Calculated properties

Task: estimate the mBEEF result for Fe3Ni5 (space group R-3m).
Answer: density of electronic states g(E) within roughly 0.2 eV on either side of the Fermi level 0.802 states/eV per atom, spin polarization near E_F -65.56 % and largest local spin magnetic moment μ_spin 2.800 μ_B

Q: What does r2SCAN meta-GGA give for GeNi2Pd2Si (space group P4mm)?
A: The ΔE_f is -0.55 eV/atom.

Q: What does DFT (PBEsol) give for C2LuPt (space group P4/nmm) (remark: without LO-TO splitting)?
A: The highest phonon wavenumber at q = 0 (without LO–TO splitting) is 1400 cm^-1.

Q: What does r2SCAN meta-GGA give for As2Cr (space group Pnn2)?
A: The longest As–neighbour distance in the first coordination sphere is 2.544 Å.

Q: What does mBEEF give for Ba2RuSe6Sr (space group I4/m) (remark: doubtful: it includes the strain energy of another functional's geometry)?
A: The ΔE_f is -1.24 eV/atom.

Task: estimate the DFT (PBEsol) result for PuCoC2 (space group Amm2) (+0.75% biaxial strain in the (001) plane).
Answer: V/N 11.8 Å3/atom

Task: estimate the DFT-LDA result for Be2BiP3Si2 (space group C2).
Answer: V/N 18.3 Å3/atom

As measured, AlSb (F-43m) has a longitudinal speed of sound of 4.91 km/s, a transverse speed of sound of 2.84 km/s and a Debye temperature of 292 K (referred to 0 K). As measured, AlSb (zincblende, F-43m) has a Knoop hardness of 413 kgf/mm² (300 K).
Q: What does WC give for AlSb (space group Pa-3)?
A: The Vickers hardness predicted by an empirical model is 4.660 GPa, the longitudinal acoustic velocity (polycrystalline average) is 4.564 km/s, the isotropic aggregate V_S is 2.592 km/s and the Debye temperature Θ_D from the average sound velocity is 286.4 K.

Task: estimate the DFT (PBEsol) result for Hf4LaO14Y3 (space group R-3m).
Answer: CBM effective mass 0.65 m_0

As measured, unstrained CuInS2 (chalcopyrite, I-42d) has a band gap of 1.55 eV (direct).
Q: What does r2SCAN meta-GGA give for CuAu-ordered CuInS2 (-1.6% biaxial strain in the (001) plane)?
A: The theoretical bandgap is 0.39 eV.

Experimentally, C4H6N6O3 (C2/c) has a = 12.844, b = 8.919, c = 6.988 Å (100 K, X-ray diffraction, on the paper's own axes).
Q: What does HSE06+D3 give for C4H6N6O3 (space group C2/c) (at 4 GPa)?
A: The unit-cell parameter a is 12.24 Å, the b-axis lattice constant is 8.845 Å, the unit-cell edge length c is 6.412 Å, the ρ is 2.009 g cm⁻³, the average nearest-neighbour interatomic distance is 1.144 Å and the shortest bond length from C to its first coordination sphere is 1.288 Å.

Task: estimate the TASK result for BaBi2O6 (space group P-31m) (remark: doubtful).
Answer: reciprocal of the direction-averaged inverse hole effective mass 2.273 m_0

Task: estimate the HSE06 hybrid DFT result for Pb2Cd3Se3Te2 (space group R3m).
Answer: theoretical bandgap 1.57 eV

Task: estimate the DFT (PBEsol) result for InAlB2P4 (space group I-42m).
Answer: ΔE_f -0.09 eV/atom

Q: What does r2SCAN meta-GGA give for Ge3V5 (space group P6_3/mcm) (+1% uniaxial strain along [1-100]) (remark: doubtful)?
A: The total magnetic moment per atom is 0.29 μ_B/atom.

Task: estimate the r²SCAN-L result for Co6Mg3Al2Si (space group Immm) (at 3 GPa).
Answer: density of electronic states g(E) within roughly 0.4 eV on either side of the Fermi level 0.487 states/eV per atom